Computed values

Crystal, Symmetry, System, Functional, Remark, Result, experimental value
Cs2NiFeO4, No. 148, -, r²SCAN+U, -, theoretical density 5.08 g/cm3; energy relative to competing phases 39 meV atom⁻¹, -
LaMn2Au4, I4/mmm, -, r2SCAN, -, theoretical density 12.67 g/cm3; energy relative to competing phases -19 meV atom⁻¹; cohesive energy (E_coh) 4.05 eV atom⁻¹; DOS at the Fermi level 0.56 per eV per atom, -
AuCrS2, P63/mmc, transition: Néel, r²SCAN fit to orders, -, Néel temperature in the mean-field approximation from a fit to the energies of magnetic configurations 141 K; Curie–Weiss temperature ΘCW from exchange parameters fitted to magnetic orderings 79 K; magnon band width W_mag (fit to spin configurations) 39 meV; magnon velocity vm by energy-mapping analysis 5.8 km/s, -
ZnBe2S3, Cmc21, -, r²SCAN+rVV10, -, ΔEf -1.14 eV atom⁻¹, -
LiMnPO4, No. 62, -, PBEsol+DMFT at 600 K, -, share of the density of states projected onto magnetic ions at the poorer gap edge in dynamical mean-field theory (0 if there is no gap or a wide band sets it) 0.00 %, -
LuZrMnB6, P6mm, -, r2SCAN, -, compression modulus 201 GPa, -
Cr5O12, No. 60, -, r²SCAN+U, -, theoretical Eg 1.85 eV, -
Ag3Cl2F, No. 139, (110) slab, r2SCAN, -, surface energy 0.17 J/m², -
FeInHf2O6, P21/c, -, r²SCAN+U, -, theoretical Eg 0.81 eV, -
MnCr5N3, No. 8, -, r2SCAN, -, theoretical density 6.29 g/cm3; energy relative to competing phases 136 meV atom⁻¹; cohesive energy (E_coh) 4.33 eV atom⁻¹; DOS at the Fermi level 0.41 per eV per atom, -
LaPt, Cmcm, compare: elements, BEEF-vdW, -, energy of formation ΔEf at the BEEF-vdW level -1.196 eV atom⁻¹; σ(ΔEf) over the BEEF-vdW ensemble 0.187 eV atom⁻¹, "formation enthalpy = -199 kJ/mol (298 K, high temperature calorimetry)"
Ti3VRu8Ge3Si, No. 221, "double counting: fixed, bands: r2scan, kelvin: 600", r²SCAN+DMFT at 600 K with a fixed double counting, -, share of the density of states projected onto magnetic ions at the poorer gap edge in dynamical mean-field theory (0 if there is no gap or a wide band sets it) 0.00 %, -
Sr4Mo3O10, No. 139, -, r2SCAN, -, V/N 13.3 Å^3/atom, -
NdS2, No. 62, -, r2SCAN, -, V/N 22.1 Å^3/atom, NdS2 (P4/nmm): volume = 21.65 Å³/atom (diffraction)
Sc5Zr2S8, I4/mmm, (001) surface, r²SCAN+rVV10, -, surface energy 0.83 J/m², -
PdPtZn2, I4/mmm, -, r2SCAN, -, V/N 14.0 Å^3/atom, -
Li2Cu2O3, No. 63, -, r2SCAN, the magnetic order is undecided, highest magnetic moment on any atom 0.76 Bohr magnetons; μ_0M_s 0.23 T; magnitude of the spin polarization at the Fermi level 82 %; energetic preference for ferromagnetism over the lowest-lying alternative ordering 1 meV per magnetic atom, -
CaMn4C3, No. 123, -, r2SCAN, -, V/N 11.4 Å^3/atom, -
NiPd3, P63/mmc, -, r2SCAN, -, theoretical Eg 0.00 eV, -
La2WO5, No. 47, -, r2SCAN, -, V/N 15.3 Å^3/atom, -
rhombohedral FeF3, No. 167, -, r²SCAN+U, -, net spin moment 0.00 μB/atom, -
TiFeSi, No. 62, -, PBEsol, -, rigidity modulus 98 GPa; Young modulus 252 GPa, -
HgCrO4, Cmcm, -, r2SCAN, -, net spin moment 0.00 μB/atom, -
Li2CaTi3Sb2Te3, No. 160, -, r2SCAN, -, V/N 24.3 Å^3/atom, -
CuGeO3, No. 62, -, r²SCAN+U, -, highest magnetic moment on any atom 0.70 Bohr magnetons; μ_0M_s 0.00 T; energetic preference for ferromagnetism over the lowest-lying alternative ordering -32 meV per magnetic atom, -
Ba3Ca2(BO3)3Cl, No. 20, -, r2SCAN, -, compression modulus 71 GPa, -
TlNiInI6, No. 15, -, r²SCAN+U, -, ΔEf -0.51 eV atom⁻¹, -
Sc7Si3, No. 62, -, r2SCAN, the magnetic order is undecided, net spin moment 0.02 μB/atom, -
Cu4Nb3WO12, No. 148, -, r2SCAN, -, ΔEf -1.97 eV atom⁻¹, -
BaAu3GaS4, No. 15, -, r2SCAN, -, ΔEf -0.85 eV atom⁻¹, -
Rb4CuPdS4, No. 12, -, r²SCAN+rVV10, -, rigidity modulus 17 GPa; Young modulus 44 GPa, -
VTe4, P4/mcc, -, HSE06, -, theoretical Eg 0.24 eV, -